DFT results

Calculations on WBeB (space group Pnma) with r²SCAN yield a shear modulus G of 187 GPa and a Young's modulus E of 457 GPa.

With r2SCAN+U, we obtain for lithium cobalt silicate (space group I-42m, #121) a maximum on-site magnetic moment of 2.51 μ_B, a spontaneous magnetization of 0.00 T and an energy of the lowest non-ferromagnetic order relative to the ferromagnetic state of -4 meV per magnetic atom.

With LDA, we obtain for hexagonal Al4C4Si (compare: mixture) a volume in the local-density approximation of 10.96 Å³ per atom and an E_f (LDA) of -0.125 eV/atom. Experiment gives it a volume of 11.20 Å³/atom (298 K, diffraction).

Calculations on VCoCuAl4 (space group P4/mmm) with r²SCAN yield a compression modulus of 134 GPa.

With r²SCAN, we obtain for rhombohedral titanium trifluoride a volume per atom of 14.1 Å³ per atom. Experiment gives TiF3 (R-3c) a volume of 14.53 Å³/atom (diffraction).

With r²SCAN, we obtain for Li3NaO5Te (space group P-1, #2) an electronic contribution to the dielectric constant from r2SCAN of 3.06.

Calculations on Mn2NiS3 (space group P6_3/mcm, #193) with r²SCAN yield a volume per atom of 16.2 Å³ per atom.

With r²SCAN, we obtain for cubic potassium antimonide a net magnetic moment μ of 0.00 Bohr magnetons per atom.

Calculations on Mn3Fe2SiO8 (space group R3m) with r2SCAN+U yield a ΔEf of -2.08 eV/atom.

With HSE, we obtain for Pb2Bi4Sb2Te11 (space group R-3m) a calculated Eg of 0.74 eV.

Calculations on As2Be4KSe2 (space group Amm2, #38) with rev-vdW-DF2 yield a net magnetic moment μ of 0.00 Bohr magnetons per atom.

With HSE, we obtain for In2Se4Sr (space group I422, #97) a calculated lowest direct bandgap of 2.70 eV.